DFT results

## CaCuP2O7 in P21/c
r2SCAN+U results
volume: 12 Å³ per atom
observed: volume 11.77 Å³/atom (diffraction)

## CuGaCr₄Te₈ in F4̄3m
r2SCAN+rVV10 results
nearest neighbours (Cu–Te): 2.58 Å
nearest neighbours (Ga–Te): 2.64 Å
nearest neighbours (Cr–Te): 2.71 Å

## Ag2SnSbSe4 in I4/mmm
r2SCAN+rVV10 results
mean Bader basin volume (Ag): 19.2 Å³
mean Bader basin volume (Sn): 20.5 Å³
mean Bader basin volume (Sb): 21.9 Å³
mean Bader basin volume (Se): 26.0 Å³

## CsBrF2 in Pnma
HSE06 results
calculated least direct gap: 5.17 eV
calculated band gap with spin-orbit coupling: 5.05 eV